Simulation summary

Crystal; Space group; Case; Functional; Remark; Result; measured
CaI₆Pb₂; P3m1; ε_biax = -0.75% in the (0001) plane; PBE+D3(BJ); -; CBM effective mass 0.34 mₑ; -
ZrSiO4; F-43m; on the lattice of GeSiO4; SevenNet-l3i5 (machine-learned potential); -; minimum optical phonon frequency ω_min at the Γ point (imaginary modes negative) -317.3 1/cm; -
ordered Sn₀.₃Ge₀.₄Si₀.₃; Cm; ε_biax = -3% in the (001) plane; r²SCAN; -; average volume per atom 24 Å3/atom; -
wurtzite InN; P63mc; -; PET-OMAD-S+D3(BJ) (machine-learned potential); -; average volume per atom 15 Å3/atom; volume 15.39 Å³/atom (diffraction)
ordered GaP₀.₅As₀.₅; R3m; lattice fixed to that of In₂PAs; r2SCAN+D4; without LO-TO splitting; maximum zone-center phonon frequency (no LO-TO splitting) 271 1/cm; -
ordered LiCl₀.₈Br₀.₂; R-3m; -; GGA-PBE; without LO-TO splitting; maximum zone-center phonon frequency (no LO-TO splitting) 404 1/cm; LiCl0.8Br0.2 (alloy, Fm-3m): highest zone-centre phonon 189 cm⁻¹ (film, 295 K, far-infrared transmission minimum)
ordered ZnSe₀.₂₅Te₀.₇₅; R3m; -; PET-OMAD-S (machine-learned potential); -; minimum optical phonon frequency ω_min at the Γ point (imaginary modes negative) 34.20 1/cm; -
Ag₆BiGa; Pmm2; -2.25% equibiaxial strain in (001), other strain components zero; GGA-PBE; -; "nearest-neighbor distance averaged over all atoms 2.882 Å; shortest center-to-vertex distance in the Ga coordination polyhedron 2.943 Å; d_max from Ga to its first coordination shell 3.093 Å"; -